Computed values

SrNi4Sn2 (I4/mcm)
functional: r²SCAN
mass per unit volume: 7.84 g/cm^3
energy above the convex hull of competing phases: 17 meV atom⁻¹
cohesive energy E_c: 4.13 eV/atom
D(E_F): 0.66 per eV per atom

SnP2Se6 (R3)
functional: rev-vdW-DF2
mass per unit volume: 4.68 g/cm^3
energy above the convex hull of competing phases: 6 meV atom⁻¹

NbP3O10 (P21)
functional: r²SCAN
mass per unit volume: 2.94 g/cm^3
energy above the convex hull of competing phases: 25 meV atom⁻¹
cohesive energy E_c: 5.60 eV/atom

CaLaAlO4 (I4mm)
functional: r²SCAN
mass per unit volume: 5.31 g/cm^3
energy above the convex hull of competing phases: 29 meV atom⁻¹

LiGeI3 (P1)
functional: r2SCAN+rVV10
mass per unit volume: 4.67 g/cm^3
energy above the convex hull of competing phases: 31 meV atom⁻¹
cohesive energy E_c: 2.71 eV/atom

Ti2NbAu (P42/mmc)
functional: LDA
mass per unit volume: 9.95 g/cm^3
D(E_F): 0.66 per eV per atom

Ag16O5 (P-42m)
functional: r²SCAN
mass per unit volume: 8.23 g/cm^3
energy above the convex hull of competing phases: 39 meV atom⁻¹
cohesive energy E_c: 2.95 eV/atom
D(E_F): 0.06 per eV per atom

TlSbF6 (R-3)
functional: r2SCAN+rVV10
mass per unit volume: 5.95 g/cm^3
energy above the convex hull of competing phases: -167 meV atom⁻¹
cohesive energy E_c: 3.81 eV/atom

SrO (P63/mmc)
functional: r2SCAN+rVV10
mass per unit volume: 5.06 g/cm^3
energy above the convex hull of competing phases: 78 meV atom⁻¹
cohesive energy E_c: 5.36 eV/atom
expt.: SrO (Fm-3m): cohesive energy 5.18 eV per atom (with the zero-point motion left in, extrapolated to 0 K, from enthalpies of formation and atomisation); SrO (cubic, Fm-3m): density 4.99 g/cm³ (single crystal, 300 K)

CaPb2WO6 (R3)
functional: r2SCAN+rVV10
mass per unit volume: 8.60 g/cm^3
energy above the convex hull of competing phases: 32 meV atom⁻¹
cohesive energy E_c: 5.61 eV/atom

Cu2MoTe4 (I-42m)
functional: r2SCAN+rVV10
mass per unit volume: 6.31 g/cm^3
energy above the convex hull of competing phases: 53 meV atom⁻¹
cohesive energy E_c: 3.59 eV/atom

SrPd3Be2 (P6/mmm)
functional: r²SCAN
mass per unit volume: 7.51 g/cm^3
cohesive energy E_c: 4.22 eV/atom
D(E_F): 0.29 per eV per atom